{"compound": "K2NaAlP2", "space_group": "Ibam", "method": "DD-r²SCANH", "minimum direct energy gap less the fundamental gap with the dielectric-dependent hybrid DD-r²SCANH [eV]": 0.29}
{"compound": "rubidium copper selenide RbCu4Se3", "space_group": "No. 123", "method": "r²SCAN", "enthalpy of formation [eV/atom]": -0.5}
{"compound": "silver nickel chloride AgNiCl4", "space_group": "No. 1", "method": "r²SCAN+U", "enthalpy of formation [eV/atom]": -0.8}
{"compound": "antiperovskite RhFe3N", "space_group": "No. 221", "experimental value": "saturation moment per atom 1.66 μB (powder, saturation magnetisation)", "method": "r²SCAN+rVV10", "magnetic moment [μB per atom]": 1.9}
{"compound": "lithium manganese tungsten chloride LiMnWCl6", "space_group": "No. 149", "method": "r²SCAN", "r2SCAN saturation magnetization μ_0M_s [T]": 0.00}
{"compound": "Co2Mn2O8H3", "space_group": "No. 6", "method": "r²SCAN", "enthalpy of formation [eV/atom]": -1.5}
{"compound": "manganese platinum boride MnPt2B", "space_group": "No. 12", "method": "GGA-PBE", "density ρ [g cm⁻³]": 14.22, "decomposition energy (negative if stable) [meV per atom]": 134, "energy of cohesion [eV/atom]": 5.54, "total DOS at the Fermi energy [per eV per atom]": 0.37}
{"compound": "Cu2Al3AsSe4", "space_group": "I-4m2", "method": "GGA-PBEsol", "density ρ [g cm⁻³]": 4.61}
{"compound": "thallium indium sulfide TlIn5S8", "space_group": "No. 12", "method": "r²SCAN", "atomic volume [A^3/atom]": 24}
{"compound": "EuOCl", "space_group": "No. 129", "method": "r²SCAN+rVV10", "maximum local magnetic moment [μB]": 6.03, "magnetisation μ0M [T]": 0.89, "modulus of the electron spin polarization P(EF) [%]": 100, "FM stabilisation energy against the most favourable competing order [meV per magnetic atom]": 7}
{"compound": "CuF2", "space_group": "Pna21", "experimental value": "CuF2 (P21/c): ordered moment 0.75 μB (for Cu, at 1.9 K, by neutron diffraction, on a powder)", "method": "r²SCAN+D4", "maximum local magnetic moment [μB]": 0.74, "magnetisation μ0M [T]": 0.00, "FM stabilisation energy against the most favourable competing order [meV per magnetic atom]": -24}
{"compound": "ferropseudobrookite (Ti2FeO5)", "method": "r²SCAN", "magnetic moment [μB per atom]": 0.0}
{"compound": "vanadium nickel antimonide VNiSb2", "space_group": "No. 51", "method": "r²SCAN", "atomic volume [A^3/atom]": 19}
{"compound": "AuSiAs", "space_group": "No. 160", "method": "r²SCAN+rVV10", "bulk elastic modulus [GPa]": 76}
{"compound": "cesium sodium indium hydride Cs2NaInH6", "space_group": "No. 225", "method": "r²SCANh", "magnetic moment [μB per atom]": 0.0}
{"compound": "ordered Rb0.5Li0.5Cl", "space_group": "No. 63", "method": "HSE", "computed minimum direct band gap [eV]": 6.55}